Computed values

CdI2-type titanium ditelluride, -2.4% biaxial strain in (0001), no Poisson relaxation | rev-vdW-DF2 (remark: without LO-TO splitting) | highest zone-center phonon: 282 cm⁻¹
Ge2O3 (Cmcm) | DFT-LDA (remark: without LO-TO splitting) | highest zone-center phonon: 669 cm⁻¹
wurtzite SiGe (P6$_3$mc, No. 186) | GGA-PBE (remark: without LO-TO splitting) | highest zone-center phonon: 397 cm⁻¹; vs measured: Si0.5Ge0.5 (diamond-type random alloy, Fd-3m): highest zone-centre phonon 490 cm⁻¹ (film, 300 K, Raman scattering)
HfZr$_3$O$_8$ (I$\bar{4}$2m, No. 121), pressurized to 6 GPa | r2SCAN meta-GGA (remark: without LO-TO splitting) | highest zone-center phonon: 720 cm⁻¹
hexagonal close-packed ruthenium, +2.25% biaxial strain in (0001), no Poisson relaxation | EAM (force field) (remark: without LO-TO splitting) | highest zone-center phonon: 337 cm⁻¹
hcp aluminum | PET-MAD-S 1.6 (machine-learned potential) (remark: without LO-TO splitting) | highest zone-center phonon: 331 cm⁻¹
InBN2 (P3m1) | GGA-PBEsol (remark: without LO-TO splitting) | highest zone-center phonon: 1136 cm⁻¹
tetragonal perovskite potassium niobate | DFT-LDA (remark: without LO-TO splitting) | highest zone-center phonon: 569 cm⁻¹; vs measured: KNbO3 (orthorhombic perovskite, Amm2): highest zone-centre phonon 601 cm⁻¹ (ceramic, Raman)
trigonal Hg3 S1 Se1 Te1 (P3m1) | PBE+D3 (remark: without LO-TO splitting) | highest zone-center phonon: 236 cm⁻¹
Hg$_2$SSe (P3m1, No. 156), -3.6% biaxial strain in (0001), no Poisson relaxation | Stillinger-Weber (force field) (remark: without LO-TO splitting) | highest zone-center phonon: 360 cm⁻¹
CsCl-type ZrRu, +2.4% biaxial strain in (001), no Poisson relaxation | PET-OMAD-S (machine-learned potential) (remark: without LO-TO splitting) | highest zone-center phonon: 160 cm⁻¹
magnesium orthosilicate (Mg$_2$SiO$_4$) (P$\bar{3}$m1, No. 164), (10$\bar{1}$0) in-plane biaxial strain of +3% | rigid-ion Morse (force field) (remark: without LO-TO splitting) | highest zone-center phonon: 876 cm⁻¹; vs measured: unstrained Mg2SiO4 (Fd-3m): highest zone-centre phonon 834 cm⁻¹ (Raman)
Ru$_2$PS (Pmm2, No. 25) | SevenNet-0 (machine-learned potential) (remark: doubtful: it relaxed to a cell whose proportions differ from the given one's by over 8%; without LO-TO splitting) | highest zone-center phonon: 399 cm⁻¹
Ga$_2$AlN$_3$ (P3m1, No. 156), (0001) in-plane biaxial strain of +1.5% | MACE-MPA-0+D3(BJ) (machine-learned potential) (remark: without LO-TO splitting) | highest zone-center phonon: 743 cm⁻¹
Zr4S7Se (P3m1) | PET-MAD-S 1.6+D3(BJ) (machine-learned potential) (remark: without LO-TO splitting) | highest zone-center phonon: 347 cm⁻¹
delafossite silver indium oxide | GGA-PBEsol (remark: without LO-TO splitting) | highest zone-center phonon: 602 cm⁻¹; vs measured: highest zone-centre phonon 614 cm⁻¹ (3-layer polytype, powder, Raman)
CsCl-type IrAl, -3% uniaxial deformation along [111] | DFT-LDA (remark: without LO-TO splitting) | highest zone-center phonon: 351 cm⁻¹
BaBiO2Cl (Cmcm) | PET-MAD-S 1.6 (machine-learned potential) (remark: without LO-TO splitting) | highest zone-center phonon: 555 cm⁻¹
Pb$_2$ZrHfO$_6$ (Pmm2, No. 25) | SevenNet-0 (machine-learned potential) (remark: without LO-TO splitting) | highest zone-center phonon: 750 cm⁻¹
TiMoN2 (P-3m1), on the lattice of ZrMoN2 | GGA-PBEsol (remark: without LO-TO splitting) | highest zone-center phonon: 473 cm⁻¹
Ti$_4$Cr$_2$CN (P$\bar{3}$m1, No. 164) | SevenNet-0 (machine-learned potential) (remark: without LO-TO splitting) | highest zone-center phonon: 594 cm⁻¹
sodium molybdate (Na$_2$MoO$_4$) (Fd$\bar{3}$m, No. 227) | GGA-PBEsol (remark: without LO-TO splitting) | highest zone-center phonon: 896 cm⁻¹; vs measured: highest zone-centre phonon 888 cm⁻¹ (cubic spinel, powder, 300 K, Raman spectroscopy)
beta-GaSe (P63/mmc), +0.8% biaxial strain in the (0001) plane | PBE+D3(BJ) (remark: without LO-TO splitting) | highest zone-center phonon: 300 cm⁻¹; vs measured: unstrained GaSe (hexagonal layered (beta), P63/mmc): highest zone-centre phonon 306.4 cm⁻¹ (single crystal, Raman scattering)
Hf$_2$ZrBC$_2$ (P3m1, No. 156) | PET-OMAD-S (machine-learned potential) (remark: without LO-TO splitting) | highest zone-center phonon: 630 cm⁻¹